PBE predicts that neutral antisite Si on the N sublattice in willemite-II silicon nitride (in the nitrogen-rich limit, using a cell of 28 atoms) has an E_form of 9.42 eV.
r2SCAN gives a (001) surface slab of silver(I) chloride (AgCl) (t ≈ 11 Å, outermost Ag atoms replaced with Na) a calculated band gap of 2.38 eV.
r2SCAN+rVV10 gives AlBN2(11-20) (#156) (7.1-Å-thick slab) an ionization energy of 5.18 eV.
PBE predicts that corundum-type titanium sesquioxide(0001) (6.9-Å-thick slab) (remark: doubtful: it includes the strain energy of another functional's geometry) has a surface energy σ of 1.61 J/m2.
PBE gives Fe2BiLaO6 (#146) a maximum spin magnetic moment on a single atom of 3.696 Bohr magnetons.
SevenNet-l3i5 (machine-learned potential) gives CdCs2Cl3F (#107) a formation enthalpy of -1.86 eV atom⁻¹.
SevenNet-0 (machine-learned potential) gives Co3Al8 (C2/m) a Hill shear modulus of 28.35 GPa, a modulus of elasticity (Hill average) of 79.06 GPa, a νH of 0.395, a longitudinal acoustic velocity (polycrystalline average) of 6.059 km s⁻¹, a speed of sound (shear waves, polycrystal) of 2.529 km s⁻¹ and a Debye temperature from elastic constants of 358.8 K.
r2SCAN gives Au incorporated on the Ru sublattice in Ru2NbTi (#123) (site fraction 1/16) a substitution energy of 1.26 eV.
r2SCAN predicts that gamma-CuTi-type AgZr(110) (9.7-Å-thick slab) has an average nearest-neighbor distance ⟨dNN⟩ of 2.860 Å, a distance between the top and bottom atomic planes of the slab of 7.438 Å and a shortest interatomic distance of 2.814 Å.
rev-vdW-DF2 gives a neutral vacancy on the C sublattice in Ge7C (#156) (periodic cell with 32 atoms) a density of states N(E) averaged over approximately EF ± 0.4 eV of 0.177 states/eV per atom.
PBEsol gives the (110) facet of silver gallium oxide (AgGaO2) (#122) (3.6-Å-thick slab) an ionization energy of 6.28 eV.
LAK gives a (110) surface slab of table salt (NaCl) (thickness: approx. 8 Å) an electron affinity of 1.72 eV.
PBEsol predicts that hcp calcium has an atomic volume of 40.7 Å^3/atom. Experimentally, Ca (Fm-3m) has a volume of 43.93 Å³/atom (298 K, diffraction).
LDA predicts that LiS (P63/mmc) has an atomic volume of 15.3 Å^3/atom.
PBE gives magnesium thioaluminate (MgAl2S4) (#227) an average high-frequency dielectric constant of 5.551.
PBE predicts that GeSc4Te7 (#164) has a unit-cell parameter a of 4.162 Å and a unit cell dimension c of 24.64 Å.
PBEsol gives H6AlO4Cl (#15) a unit-cell parameter a of 8.646 Å, a b-axis lattice constant of 13.21 Å and a unit cell dimension c of 5.144 Å.
LDA gives zinc-blende mercuric selenide(110) (4.3-Å-thick slab) (remark: doubtful: it includes the strain energy of another functional's geometry) a surface energy σ of 0.25 J/m2.
PBE gives a neutral vacancy on the W sublattice (6-fold site) in W2GaCuO8 (#3) (periodic cell with 24 atoms) a mean outward relaxation of the nearest neighbours around the defect of 0.216 Å and a max. displacement of host atoms of 0.387 Å.
PBEsol gives Na substituting for Ca in CaCd2P2 (P-3m1) (1 in 6) a unit-cell parameter a of 4.248 Å, a unit cell dimension c of 6.944 Å, an average bond length at the dopant site (6 nearest neighbors) of 2.998 Å and a lattice volume change on a per-atom basis of 0.040 %.
r2SCAN+D3(BJ) gives the (0001) surface of 4H-Ag (P63/mmc) (11.7 Å film) a work function φ of 4.42 eV. When Ag (phase not stated) is measured, the work function is 4.26 eV (polycrystal, not well substantiated, photoelectric).
PBE gives MoW(100) (#65) (7.9-Å-thick slab) a work function φ of 4.04 eV.
HSE06@PBE predicts that Zn3MgO4(11-20) (#156) (4.9-Å-thick slab) has an ionization energy of 7.31 eV.
PBE predicts that the (11-20) surface of Hg3SSeTe (P3m1) (4.5 Å film) has an electron affinity of 4.16 eV.
rSCAN gives t-hafnia(101) (11.7-Å-thick slab) a calculated band gap of 4.78 eV. In the lab, bulk HfO2 (phase not stated) shows a band gap of 5.68 eV.
PBEsol predicts that a neutral vacancy on the Se sublattice (site 1 of 5) in Zn6SSe5 (#156) (periodic cell with 48 atoms) has a mean outward relaxation of the nearest neighbours around the defect of -0.275 Å and a max. displacement of host atoms of 0.696 Å.
LDA predicts that the (110) surface of CoPdGeSi (P4mm) (7.0 Å film) has a calculated band gap of 0.00 eV.
PBEsol gives AuLa(010) (#63) (5.7-Å-thick slab) a work function φ of 2.66 eV.
PBE gives a neutral C interstitial in W2NbHfC3 (#160) (periodic cell with 28 atoms) a density of states N(E) averaged over approximately EF ± 0.4 eV of 0.363 states/eV per atom.
PBE gives neutral antisite Co on the Si sublattice in B20 cobalt monosilicide (#198) (periodic cell with 32 atoms) a mean outward relaxation of the nearest neighbours around the defect of 0.002 Å and a max. displacement of host atoms of 0.112 Å.
PBE+D3 predicts that Cd3Zn2MgO6 (#8) has an atomic volume of 14.4 Å^3/atom.
PBEsol predicts that C incorporated on the N sublattice (next to 1 Nb and 3 Ti) in TiNbN2 (#156) (dopant: C, 25%) has a unit-cell parameter a of 3.286 Å, a unit cell dimension c of 5.413 Å, an average bond length at the dopant site (4 nearest neighbors) of 2.012 Å and a lattice volume change on a per-atom basis of 2.679 %.